First-principles data

Task: estimate the r²SCAN-L result for SrBaBr$_2$ in R$\bar{3}$m (cell parameters taken from SrCaBr$_2$).
Answer: average DOS within approximately ±0.2 eV of the Fermi level 0.648 states/eV per atom and average Fermi velocity 3.559 10⁵ m/s

Q: What does HSE give for Mg4ZnSe5 in R3m?
A: The calculated bandgap is 3.02 eV.

Task: estimate the r²SCAN result for plumbous chloride in P2$_1$/m.
Answer: static k value 19.5
As measured, PbCl2 (Pnma) has a static permittivity of 33.5 (293 K, at 500 kHz).

Task: estimate the GGA-PBEsol result for Al$_3$Cu$_2$Ni in Imma.
Answer: average distance between Ni and its 10 nearest neighbours 2.471 Å

Q: What does PET-OMAD-S (machine-learned potential) give for SrCaAg$_2$P$_2$ in P$\bar{3}$m1?
A: The elastic stiffness constant C$_{44}$ is 33.34 GPa, the Poisson's ratio (Hill) is 0.251, the longitudinal acoustic velocity (polycrystalline average) is 4.602 km s⁻¹, the S-wave velocity of the polycrystalline material is 2.653 km s⁻¹ and the Debye temperature from elastic wave velocities is 316.5 K.

Task: estimate the r²SCAN+SOC result for TaTi$_2$Mo$_5$ in I4/mmm.
Answer: average DOS within approximately ±0.2 eV of the Fermi level 0.928 states/eV per atom

Q: What does PET-OMAD-S (machine-learned potential) give for LaAlSeS in Pm (+1.6% biaxial strain parallel to (001))?
A: The volume per atom is 23.6 Å³ per atom.

Task: estimate the PET-MAD-S 1.6 (machine-learned potential) result for half-Heusler HfPtGe in F$\bar{4}$3m.
Answer: lowest zone-center optical phonon frequency (negative if imaginary) 166.6 cm^-1

Q: What does r²SCAN+D3(BJ) give for Al4N3Sb in Cm?
A: The average DOS within approximately ±0.2 eV of the Fermi level is 0.218 states/eV per atom.

Task: estimate the HSE result for Ba$_2$Bi$_2$O$_2$S$_3$ in C2/m.
Answer: calculated bandgap 2.27 eV

Q: What does PET-OMAD-S (machine-learned potential) give for YSc$_2$InN$_4$ in Pmmm?
A: The E$_{form}$ is -1.41 eV per atom.

Q: What does SevenNet-l3i5 (machine-learned potential) give for Mg2GaSi in Amm2 (-2.25% uniaxial strain along [100]) (remark: without LO-TO splitting)?
A: The highest optical phonon frequency at Γ is 289 cm^-1.

Q: What does r²SCAN+D3(BJ)-ATM give for Mg2V2I3Br5 in Cm (remark: not the ground state)?
A: The harmonic mean of the directional hole effective masses is 2.435 m₀, the highest spin magnetic moment among all atomic sites is 2.702 μ_B and the mixing energy relative to MgVI$_4$ and MgVBr$_4$ in the P2/m structure is 7.356 meV/atom.

Task: estimate the MACE-MPA-0 (machine-learned potential) result for In$_2$Ti$_2$O$_7$ in C2/m (-3% biaxial strain parallel to (001)) (remark: without LO-TO splitting).
Answer: highest optical phonon frequency at Γ 853 cm^-1

Q: What does HSE give for VH4O2Br2 in C2/m (remark: not the ground state)?
A: The calculated bandgap is 3.53 eV.

Task: estimate the GGA-PBEsol result for CdHgZn$_2$S$_4$ in R3m (-4.5% uniaxial deformation along [11$\bar{2}$0], cell otherwise fixed).
Answer: strain energy E$_s$ 14.29 meV/atom and axial stress under uniaxial loading (tensile positive) -4.706 GPa

Task: estimate the PET-OMAD-S (machine-learned potential) result for Mg$_2$SeTe in R$\bar{3}$m ((0001) biaxial strain, ε$_∥$ = -2.4%, ε$_⊥$ = 0).
Answer: strain energy E$_s$ 11.27 meV/atom and half-trace of the in-plane stress tensor (compression negative) -3.455 GPa

Task: estimate the HSE result for SrCuAgGeS$_3$Se in P1 (at 4 GPa) (remark: doubtful: this method may have relaxed the cell to another structure than the given one).
Answer: calculated bandgap 1.66 eV

Task: estimate the GGA-PBEsol result for Cs$_2$AgRhF$_6$ in Fm$\bar{3}$m (remark: doubtful).
Answer: harmonic mean of the directional hole effective masses 7.334 m₀

Task: estimate the r²SCAN+rVV10 result for Pb$_2$Sb$_2$STe$_4$ in R3m (remark: without LO-TO splitting).
Answer: highest optical phonon frequency at Γ 208 cm^-1

Q: What does LDA give for Cd2GeSiAs4 in I-4 (remark: doubtful: the gap is so narrow that the bands may be inverted)?
A: The harmonic mean of the directional hole effective masses is 0.048 m₀.

Q: What does LDA give for Al$_2$SeSCl$_2$ in P$\bar{1}$ (remark: doubtful)?
A: The m$_e$* is 0.43 m₀.

Task: estimate the HSE result for CdGe$_2$O$_5$ in C2/c.
Answer: avg. NN distance at the Cd site (7 neighbors) 2.401 Å

Q: What does r²SCAN+rVV10 give for hexagonal molybdenum(IV) telluride?
A: The volume per atom is 25.8 Å³ per atom.
In experiments on it, the volume is 24.96 Å³/atom (diffraction).

Q: What does optB88-vdW give for Fe$_3$PtPd$_2$ in Cmmm?
A: The total magnetic moment per atom is 1.62 μ_B/atom.

Task: estimate the r²SCAN result for CoGe in Pnma (-1% biaxial strain in the (010) plane).
Answer: lattice parameter along the a axis 5.300 Å, unit-cell edge length b 3.199 Å, c 6.033 Å, ρ 8.542 g/cm^3, mean nearest-neighbour (NN) spacing 2.319 Å and minimum first-shell distance around Co 2.319 Å
As measured, unstrained CoGe (Ni3Sn4 type, C2/m) has a density of 8.24 g/cm³ (pycnometric).

Task: estimate the optPBE-vdW result for SrMgCu$_2$ in R3m.
Answer: calculated bandgap 0.00 eV

Q: What does PET-OMAD-S (machine-learned potential) give for tetragonal yttrium orthoniobate in I4$_1$/a (+1.6% biaxial strain parallel to (001))?
A: The strain energy E$_s$ is 6.096 meV/atom and the half-trace of the in-plane stress tensor (compression negative) is 4.881 GPa.

Task: estimate the r²SCAN result for AsGa$_2$Al$_2$N$_5$ in R3m (cell parameters taken from InGa$_2$Al$_2$N$_5$) (remark: without LO-TO splitting).
Answer: highest optical phonon frequency at Γ 750 cm^-1

Q: What does GGA-PBEsol give for RbTlCu$_2$I$_4$ in I222?
A: The harmonic mean of the directional hole effective masses is 5.643 m₀ and the highest Γ-point phonon frequency of the simulation cell is 265.1 cm^-1.

Task: estimate the rigid-ion Morse (force field) result for NiZrO3 in R-3.
Answer: lowest zone-center optical phonon frequency (negative if imaginary) 152.8 cm^-1

Task: estimate the optB86b-vdW result for Ti$_4$CoIrAl$_4$ in P$\bar{1}$.
Answer: average DOS within approximately ±0.4 eV of the Fermi level 0.846 states/eV per atom, spin polarisation of the electronic states near the Fermi level -1.63 % and highest spin magnetic moment among all atomic sites 0.487 μ_B